Calculated properties

At the DFT-LDA level, Ba2CaNAs in P4/mmm (on the lattice of Sr2CaNAs) shows a calculated band gap of 0.0 eV.
According to GGA-PBEsol, Sn2AuCu4Ag in Pmm2 has a calculated band gap of 0.0 eV.
At the HSE level, WCaO4 in R-3m (in the CaUO4 lattice) shows a calculated band gap of 2.5 eV.
According to r²SCAN, GaIr4Mn3 in Pmmm has a calculated band gap of 0.0 eV.
Experimentally, GaCuS2 (I-42d) has a band gap of 2.43 eV (chalcopyrite). At the vdW-DF3-opt2 level, chalcopyrite GaCuS2 shows a calculated band gap of 0.7 eV.
According to HSE, Ag6Ge2O7 in P21 (+2% uniaxial strain along [001]) has a calculated band gap of 1.2 eV.
According to HSE, Sc2SeTe2 in R-3m (+2.4% isotropic strain within the (0001) plane) has a calculated band gap of 1.0 eV.
At the HSE06@PBE level, KH2PO3Se in Cm (+2.4% shear strain between [100] and [010]) shows a calculated band gap of 5.1 eV.
At the M06-SX level, In4NSb3 in P3m1 shows a calculated band gap of 0.0 eV.
At the evGW0@r2SCAN level, C2H2Cl4 in P21/c (under an applied pressure of 2 GPa) shows a calculated band gap of 8.5 eV.
According to HSE, CuFeAg2P2O8 in P-4 (in the Ag2FeCuAs2O8 lattice) (remark: doubtful: it relaxed to a cell whose proportions differ from the given one's by over 8%) has a calculated band gap of 1.5 eV.
At the HSE level, Y2C3N6 in C2/m shows a calculated band gap of 3.6 eV.
In experiments on Bi2SrO6 (P-31m), the band gap is 1.93 eV (PbSb2O6 type). According to MN12-SX, Bi2SrO6 in P-31m has a calculated band gap of 2.8 eV.
According to r2SCAN+rVV10, Nb3TaAs2P2 in Cm has a calculated band gap of 0.0 eV.
At the GGA-PBEsol level, Fe3Co3Pd2 in P4mm shows a calculated band gap of 0.0 eV.
At the HSE level, MgTlO6Br in P-31c shows a calculated band gap of 1.2 eV.
At the HSE level, BiSnHg in I4mm (in the InSnBi lattice) shows a calculated band gap of 0.0 eV.
At the GGA-PBEsol level, PuB6 in P4/mmm shows a calculated band gap of 0.0 eV.
At the BEEF-vdW level, Ag2Y3La in P4/mmm shows a calculated band gap of 0.0 eV.
At the GGA-PBEsol level, ZrGeO4 in Cm (in the TiGeO4 lattice) (remark: doubtful: two programs disagree under PBEsol) shows a calculated band gap of 3.2 eV.
At the DFT-LDA level, Ga6Ba4O12S in I-43m (in the Sr4Ga6O12S lattice) shows a calculated band gap of 2.3 eV.
Experiment gives InN (P63mc) a band gap of 0.69 eV. According to HSE, InN in P42/mnm has a calculated band gap of 0.8 eV.
At the HSEsol level, LuInSn2 in P4/nmm shows a calculated band gap of 0.0 eV.
According to HSE, Ni2Sc2Ge3 in Cmcm (-1.5% isotropic strain within the (001) plane) has a calculated band gap of 0.0 eV.